{"formula": "fcc cobalt metal", "measured": "C12 = 160 GPa (298 K), C44 = 92 GPa (298 K), Poisson's ratio = 0.337 (β (fcc), 298 K); Co (P63/mmc): transverse speed of sound = 3000 m/s, or 3 km/s; Co (cubic close-packed (fcc), nanocrystalline, Fm-3m): ordered moment = 1.8 μB (film, 21.6 nm, for Co, 300 K, SQUID magnetometry); Co (hcp, P63/mmc): longitudinal speed of sound = 5730 m/s (293 K)", "xc": "DFT (LDA)", "elastic constant C12 [GPa]": 207.2, "elastic constant C44 [GPa]": 178.8, "largest spin moment on one atom [μB]": 1.441, "Poisson's ratio (Hill average)": 0.290, "longitudinal speed of sound in a polycrystal [km/s]": 6.579, "transverse speed of sound in a polycrystal [km/s]": 3.579}
{"formula": "α-elemental iron", "measured": "C12 = 136 GPa (bcc, single crystal, 300 K, adiabatic), C44 = 116.5 GPa (single crystal, 298 K, adiabatic), ordered moment = 2.2 μB (for Fe, neutron scattering), Poisson's ratio = 0.29 (α, 298 K), longitudinal speed of sound = 5900 m/s, or 5.9 km/s (298 K), transverse speed of sound = 3240 m/s (298 K, Armco iron)", "xc": "rev-vdW-DF2", "elastic constant C12 [GPa]": 164.0, "elastic constant C44 [GPa]": 114.6, "largest spin moment on one atom [μB]": 2.114, "Poisson's ratio (Hill average)": 0.305, "longitudinal speed of sound in a polycrystal [km/s]": 6.367, "transverse speed of sound in a polycrystal [km/s]": 3.375}
{"formula": "Co3Mn", "sg": "No. 221", "measured": "Co0.75Mn0.25 (alloy, Fm-3m): ordered moment = 0.6 μB (for Co, average moment)", "xc": "DFT-PBEsol", "elastic constant C12 [GPa]": 115.7, "elastic constant C44 [GPa]": 225.8, "largest spin moment on one atom [μB]": 2.076, "Poisson's ratio (Hill average)": 0.155, "longitudinal speed of sound in a polycrystal [km/s]": 6.592, "transverse speed of sound in a polycrystal [km/s]": 4.211}
{"formula": "fluorite titanium(IV) oxide", "sg": "No. 225", "measured": "TiO2 (P42/mnm): Poisson's ratio = 0.276 (Hill average of measured elastic constants)", "xc": "DFT-PBEsol", "remark": "doubtful", "elastic constant C12 [GPa]": 89.51, "Poisson's ratio (Hill average)": 0.353}
{"formula": "InMg2Mn", "sg": "No. 225", "xc": "DFT-PBE", "elastic constant C12 [GPa]": 47.29, "elastic constant C44 [GPa]": 39.43, "largest spin moment on one atom [μB]": 3.725, "Poisson's ratio (Hill average)": 0.376}
{"formula": "B2 TiAu", "sg": "Pm-3m", "measured": "TiAu (Pmma): ordered moment = 0.15 μB (for Ti, at 2 K, by neutron diffraction, on a polycrystal)", "xc": "DFT (r2SCAN)", "elastic constant C12 [GPa]": 146.6, "elastic constant C44 [GPa]": 74.78, "largest spin moment on one atom [μB]": 0.822, "Poisson's ratio (Hill average)": 0.424}
{"formula": "Cu", "sg": "Fm-3m", "measured": "C12 = 123 GPa (fcc, single crystal, 298 K), Poisson's ratio = 0.34 (fcc, 293 K), longitudinal speed of sound = 4760 m/s (298 K, annealed)", "xc": "DFT-PBEsol", "remark": "doubtful", "elastic constant C12 [GPa]": 145.0, "Poisson's ratio (Hill average)": 0.341, "longitudinal speed of sound in a polycrystal [km/s]": 5.114}
{"formula": "α′-CoFe", "measured": "ordered moment = 3.05 μB (ordered CsCl type, for Fe, approximate)", "xc": "DFT-PBE", "elastic constant C12 [GPa]": 155.6, "elastic constant C44 [GPa]": 130.0, "largest spin moment on one atom [μB]": 2.781, "Poisson's ratio (Hill average)": 0.294, "longitudinal speed of sound in a polycrystal [km/s]": 6.140, "transverse speed of sound in a polycrystal [km/s]": 3.314}